First-principles data

compound, space group, case, theory, remark, result, experiment
Al1 Cu1 Ni1, "Imm2, orthorhombic", -, r2SCAN, -, bulk resistivity at room temperature 7.2 μΩ-cm, -
Hf2NbV5S12, P1, -, HSE06, -, distance from Nb to its farthest first-shell neighbor 2.893 Å, -
Bi2 In4 Sr1, "C2/m, monoclinic", -, N12, -, cell volume per atom 28.5 Å3/atom, -
RbNaMg2Sb2, P4mm, -, SG4, doubtful, average ε∞ 8.780; orientationally averaged refractive index in the long-wavelength limit 2.963, -
Au1 Cu1 Rh1 Sc1, "Pmmm, orthorhombic", using the ScRhPtAu cell parameters, rev-vdW-DF2, -, density of states within about 0.2 eV of the Fermi energy 0.198 states/eV per atom; average vF 5.377 10⁵ m/s, -
Ag4 Au1, "I4/m, tetragonal", -, r2SCAN, -, density of states within about 0.2 eV of the Fermi energy 0.253 states/eV per atom, -
MgCu4P2, P42/mnm, -, r2SCAN, -, density of states within about 0.4 eV of the Fermi energy 0.143 states/eV per atom, -
CuHf2Bi3, P-4m2, -, r2SCAN, -, formation enthalpy -0.08 eV/atom, -
Cd6 Se3 Te4 Zn1, "R3m, rhombohedral", -, r2SCAN, -, formation enthalpy -0.64 eV/atom, -
TaCoIr2, I-4m2, -, r2SCAN, -, cell volume per atom 14.0 Å3/atom, -
B1 Mn2, "I4/mcm, tetragonal", -, SevenNet-0 (machine-learned potential), -, cell volume per atom 8.8 Å3/atom, volume = 9.29 Å³/atom (diffraction)
S2 Se1 Sn7 Te4, "R3m, rhombohedral", -, PET-MAD-S 1.6 (machine-learned potential), -, formation enthalpy -0.32 eV/atom, -
Ga1 Mn1 V1, "I4mm, tetragonal", -, PBEsol, -, cell volume per atom 12.3 Å3/atom, -
As1 Ga2 Sb1, "I-42d, tetragonal", -, LDA, -, cell volume per atom 24.8 Å3/atom, -
O4 V1 Y1, "P4/nbm, tetragonal", -, PET-OMat-S (machine-learned potential), -, mean κ_lat (T = 300 K) 4.316 W/m·K; κ_lat ⊥ c at 300 K 4.056 W/m·K; lattice thermal conductivity parallel to c (300 K) 4.836 W/m·K; direction-averaged lattice contribution to the thermal conductivity at 300 K with every element isotopically pure 4.320 W/m·K, "O4 V1 Y1 (I41/amd): thermal conductivity = 8.9 W/(m K) (in the basal plane, 295 K, quasi-one-dimensional flash method), thermal conductivity = 9.5 W/(m K) (single crystal, along c, undoped, approximate literature average); O4 V1 Y1 (zircon, I41/amd): thermal conductivity = 9.6 W/(m K) (single crystal, along a, 300 K, undoped)"
Hg1 S2 Zn1, "Pmn2₁, orthorhombic", (001) in-plane biaxial strain of -0.75%, PET-OMAD-S (machine-learned potential), -, lowest zone-center optical phonon frequency (negative if imaginary) 17.84 cm⁻¹, -
B2 Li1 Mg2 N4 Na1, "C222, orthorhombic", -, TASK, -, effective mass of electrons 0.49 m0, -
Ag2 Cu1 Mg3, "P4/mmm, tetragonal", using the Mg₃AuAg₂ cell parameters, r2SCAN, -, nearest-neighbor distance averaged over all atoms 2.836 Å; average nearest-neighbor distance at the 8-coordinate Cu site 2.789 Å, -
Ca1 Cl1 I1, "C2/m, monoclinic", -, LDA, doubtful: it includes the strain energy of another functional's geometry, formation enthalpy -2.28 eV/atom, -
Cs6 O1 Po2, "P-3m1, trigonal", -, r2SCAN, -, lowest zone-center optical phonon frequency (negative if imaginary) 24.23 cm⁻¹; average ε∞ 4.294; orientationally averaged refractive index in the long-wavelength limit 2.072, -
Ag2 Cu1 P1 S4, "I-4, tetragonal", -, TASK, -, effective mass of electrons 0.30 m0, -
TaW2Ru2, I4/mmm, -, r2SCAN+SOC, -, calculated energy band gap 0.00 eV, -
Sn3PbGe4Si4, P1, -, MACE-MPA-0 (machine-learned potential), -, aggregate shear-wave velocity VS 2.111 km/s; Debye temperature from elastic constants 237.5 K, -
Zr6C5, C2/m, -, r2SCAN+SOC, -, formation enthalpy -1.03 eV/atom, -
AgInSeS, I212121, -, PBEsol, -, highest zone-center phonon frequency of the computed cell 299.6 cm⁻¹; mixing energy relative to AgInSe₂ and AgInS₂ in the I-42d structure 2.895 meV atom⁻¹, -
Cs1 Hg2 Rb1 S4 Tl2, "P2, monoclinic", -, PET-OMAD-S (machine-learned potential), doubtful: the cell and its end members may not have kept one structure, mixing energy relative to CsTlHgS₂ and RbTlHgS₂ in the P2/c structure 1.044 meV atom⁻¹, -
Hf2 Ir3 Mg1, "P4/mmm, tetragonal", -, r2SCAN, -, volumetric mass density 15.92 g/cc; nearest-neighbor distance averaged over all atoms 2.761 Å; cell length a 3.149 Å; c-axis lattice parameter 10.07 Å; average nearest-neighbor distance at the 12-coordinate Hf site 2.913 Å, -
Au1 Ba1 Ge1 Sn2, "I4mm, tetragonal", -, r2SCAN+SOC, -, density of states within about 0.4 eV of the Fermi energy 0.251 states/eV per atom, -
Hg3 Mg1 S4, "P-43m, cubic", -, HSE06, -, calculated Eg (direct) 1.357 eV, -
cinnabar-type CdTe, -, -, HSE06, -, calculated Eg (direct) 1.046 eV, "CdTe (zinc blende, F-43m): band gap = 1.5 eV"
Ge1 S2 Se2 Ti1, "P-3m1, trigonal", -, TASK, doubtful: so small a gap may close between the k-points, calculated energy band gap 0.04 eV, -
C2 Cl4 S2, "P2₁/c, monoclinic", -, rVV10, -, cell volume per atom 21.3 Å3/atom, -